Calculated properties

Formula & Symmetry & Case & Method & Calculated E$_g$ [eV] & measured \\
\hline
Y$_2$LaCs$_3$S$_6$ & #8 & - & HSE06 & 3.36 & - \\
Al$_7$Ag & #69 & - & HSE06 & 0.00 & - \\
W$_3$Ta & #71 & biaxially strained by +2% in the (001) plane, cell otherwise fixed & mBEEF & 0.00 & - \\
MgPbHg2S4 & Cm & on the lattice of MgCdHg2S4 & r2SCAN & 0.60 & - \\
MnFeCaGe$_2$ & #119 & - & HSE06 & 0.00 & - \\
Li$_2$CaSr$_3$ & #123 & - & PBEsol & 0.00 & - \\
RhYC$_2$ & #38 & ε_[010] = -1%, uniaxial & HSE06 & 0.00 & - \\
CsPbCO3F & P-6m2 & - & EV93 & 3.95 & band gap 4.15 eV \\